At the PBEsol level, Mg3As2 [Pn-3m] (+2.4% biaxial strain in the (001) plane) shows a calculated smallest valence-to-conduction band gap at the same k-point of 0.448 eV. In experiments on unstrained Mg3As2 (cubic, Ia-3), the band gap is 2.6 eV.
At the SevenNet-0 (machine-learned potential) level, hexagonal close-packed Ti ((0001) in-plane biaxial strain of -1.6%) shows a lowest q = 0 optical phonon frequency ν_opt (minus sign if imaginary) of 55.38 1/cm.
At the PBE level, yavapaiite-type BaGeP2O8 [C2/m] (-3% uniaxial strain along [100], other dimensions held) (remark: doubtful) shows a directional harmonic mean hole mass ⟨1/mh*⟩⁻¹ of 2.532 m₀.
According to HSE06@PBE, CuAu-ordered GaP0.5As0.5 (-3% equibiaxial strain in (001), other strain components zero) has a calculated band gap of 1.58 eV. In the lab, unstrained GaP0.5As0.5 (alloy, F-43m) shows a band gap of 2.0 eV (300 K).
According to LDA (VWN), B2 W0.5Mo0.5 (remark: doubtful: it includes the strain energy of another functional's geometry) has a total-energy difference E − E_Cmm2 of -7.19 meV per atom.
At the PBEsol level, orthorhombic Li2VSe2 [Fmm2] ((001) in-plane biaxial strain of -2%) shows an average DOS within approximately ±0.2 eV of the Fermi level of 0.533 states/eV per atom, a near-EF spin polarization of 88.66 %, a maximum local spin moment of 2.398 μB, a strain energy of 3.755 meV per atom and a mean in-plane stress σ∥ (positive = tensile) of -1.411 GPa.
At the PBE level, cubic CuAlCr4S8 [F-43m] shows a net magnetization of 0.86 μB/atom.
At the r²SCAN level, tetragonal ordered Hf0.5Zr0.5O2 [P-4m2] (+0.8% [110] uniaxial strain) (remark: doubtful) shows a directional harmonic mean hole mass ⟨1/mh*⟩⁻¹ of 1.533 m₀.
According to PET-OMat-S (machine-learned potential), orthorhombic W3Re [Immm] has a G_VRH of 142.9 GPa, a Hill Young's modulus EH of 370.3 GPa, a polycrystalline Poisson's ratio ν (Hill average) of 0.296, a speed of sound (longitudinal, polycrystalline) of 5.059 km s⁻¹, a vt (polycrystal) of 2.723 km s⁻¹ and an elastic Debye temperature θD of 360.0 K. In experiments on W0.75Re0.25 (alloy, A2 (bcc), Im-3m), the Debye temperature is 351 K (calorimetric, low-temperature limit).
According to SevenNet-l3i5 (machine-learned potential), orthorhombic ordered CeSi0.5Ge0.5 [Pmn21] has a mean atomic volume of 24.0 Å^3/atom.
At the LDA level, tetragonal ordered InTe0.5Se0.5 [P4/mmm] shows a mean atomic volume of 25.0 Å^3/atom.
At the r²SCAN+D3(BJ) level, trigonal ordered GaTe0.25Se0.75 [P3m1] (+1% [0001] uniaxial strain) shows a directional harmonic mean hole mass ⟨1/mh*⟩⁻¹ of 0.240 m₀.
At the PET-OMAD-S (machine-learned potential) level, tetragonal ordered Zr0.5Hf0.5C [P4/mmm] shows a C44 of 115.0 GPa, a polycrystalline Poisson's ratio ν (Hill average) of 0.231, a speed of sound (longitudinal, polycrystalline) of 6.563 km s⁻¹, a vt (polycrystal) of 3.883 km s⁻¹ and an elastic Debye temperature θD of 552.0 K.
At the PBE level, CSi2O6 [C2] shows a mean atomic volume of 10.7 Å^3/atom.
According to SevenNet-l3i5 (machine-learned potential), rhombohedral Hf3Zr3AlPb [R-3] has a lowest q = 0 optical phonon frequency ν_opt (minus sign if imaginary) of 44.21 1/cm.
At the GFN1-xTB (tight binding) level, trigonal ordered Si0.125Ge0.875 [P3m1] ([0001] axis strained by -4.5%, remaining dimensions unchanged) shows a lowest q = 0 optical phonon frequency ν_opt (minus sign if imaginary) of 36.42 1/cm.
At the PBEsol level, orthorhombic In3BP2As2 [Pmm2] shows a mean atomic volume of 22.5 Å^3/atom.
At the r²SCAN level, maricite-type NaMnPO4 ((100) in-plane biaxial strain of -1.5%) (remark: not the ground state) shows a maximum local spin moment of 4.205 μB, a strain energy of 2.380 meV per atom and a mean in-plane stress σ∥ (positive = tensile) of -2.171 GPa.
According to PBE, tetragonal ordered FeNi2Ge0.5Si0.5 [P4/mmm] ((001) in-plane biaxial strain of +2%) has an average DOS within approximately ±0.2 eV of the Fermi level of 1.044 states/eV per atom, a near-EF spin polarization of -50.70 % and a maximum local spin moment of 2.444 μB.
According to PBE, Sn2GePb [R3m] has a mean atomic volume of 35.2 Å^3/atom.
At the HSE06@PBE level, a sheet of InSe (-1.6% uniaxial strain in its plane, at right angles to a shortest lattice vector) shows an electron affinity (EA) of 4.27 eV.
At the PBEsol level, trigonal ordered Mg0.25Cd0.25Zn0.5S [P3m1] (-3% [0001] uniaxial strain) shows a ⟨ε⊥⟩ of 0.947 %.
According to PBE+D3(BJ), trigonal ordered WS1.5Se0.5 [P3m1] ((0001) in-plane biaxial strain of -0.5%) (remark: without LO-TO splitting) has an ω_max(Γ) of 433 1/cm.
According to PET-OMAD-S (machine-learned potential), tetragonal YScInN3 [I4mm] has a C44 of 109.7 GPa, a polycrystalline Poisson's ratio ν (Hill average) of 0.245, a speed of sound (longitudinal, polycrystalline) of 6.995 km s⁻¹, a vt (polycrystal) of 4.067 km s⁻¹ and an elastic Debye temperature θD of 575.2 K.